Computed values

1. Th3Pt3Sb4 (I-43d), (110) surface: r2SCAN meta-GGA r2SCAN E_ads(CH4, molecular) -0.31 eV
2. (0001) GaIn2Te3 surface (#164): r2SCAN+rVV10 surface energy per unit area 0.13 J/m²
3. Rb2Mg7Mo12O32 (P-3m1): r2SCAN meta-GGA bulk elastic modulus 135 GPa
4. Ni2CoMo (#59): r2SCAN meta-GGA E_f 0.00 eV atom⁻¹
5. Ca3N2 (P-3m1): HSE06 hybrid DFT computed band gap 2.81 eV; vs experiment: Ca3N2 (α, anti-bixbyite, Ia-3): band gap = 1.55 eV
6. (1 0 -1) Ti10O19 surface (#12): r2SCAN meta-GGA surface energy per unit area 0.70 J/m²
7. chalcocyanite (cupric sulfate), (0 1 1)-oriented surface: r2SCAN+U+rVV10 surface energy per unit area 0.56 J/m²
8. (0 0 1) BiLu2O2 surface (#139): r2SCAN meta-GGA (remark: on (001), next to Bi and Lu) r2SCAN activation energy for H2 dissociation from the gas phase 0.36 eV, DFT-r2SCAN reaction barrier for H2 dissociation from the adsorbed molecular precursor 0.52 eV, r2SCAN transition-state energy for H2 dissociation 0.36 eV
9. Mg2InO5B ludwigite: HSE06 hybrid DFT computed band gap 5.17 eV
10. Ag2CdSnSe2S2 (P2/m), (11-1) surface: the study of adsorption in HSE06+D4 (starting from r2SCAN+rVV10's structures) HSE06+D4 adsorption energy of oxygen 1.77 eV, HSE06+D4 adsorption energy of sulfur 0.34 eV, E_ads(O) − E_ads(S) (HSE06+D4) 1.43 eV
11. Hf2Mn4Si5 (Ibam): r2SCAN meta-GGA elastic shear modulus 88 GPa, E-modulus 214 GPa
12. ZnCaCs2Cl6 (#225): r2SCAN+rVV10 cell volume per atom 27.5 Å3/atom
13. Na2LiAl2P3O12 (#142): r2SCAN meta-GGA computed band gap 6.53 eV
14. ScKTeSe (#160): r2SCAN+rVV10 cell volume per atom 28.7 Å3/atom
15. VTaTiO7 (#198): r2SCAN meta-GGA cell volume per atom 16.9 Å3/atom
16. B5AsP4 (I-4m2): r2SCAN+rVV10 elastic shear modulus 166 GPa, E-modulus 373 GPa
17. Mn4Nb2Si5 (#72): SCAN net magnetization 0.00 μ_B/atom
18. YMnGe (Pnma): r2SCAN meta-GGA net magnetization 0.00 μ_B/atom
19. Cu2O (red copper oxide) (#141): r2SCAN meta-GGA elastic shear modulus 27 GPa, E-modulus 73 GPa; vs experiment: Cu2O (Cu2O type, Pn-3m): shear modulus = 10.35 GPa (Hill average from single-crystal elastic constants, ultrasonic pulse); Cu2O (Pn-3m): Young's modulus = 30.12 GPa
20. In3HgGe3SbO14 (#166): r2SCAN meta-GGA E_f -1.64 eV atom⁻¹
21. Ac2KSbTe2 (#164): r2SCAN+rVV10 volumetric mass density 6.01 g/cm3, energy relative to the most stable decomposition products 3 meV atom⁻¹, cohesive energy per atom 4.40 eV atom⁻¹
22. RbTi2N3 (P-3m1): r2SCAN meta-GGA cell volume per atom 12.3 Å3/atom
23. (10-12) TaSc2N3 surface (#194): r2SCAN meta-GGA work function Φ 3.32 eV
24. CaSn2As2 (R-3m): r2SCAN+rVV10 E_f -0.63 eV atom⁻¹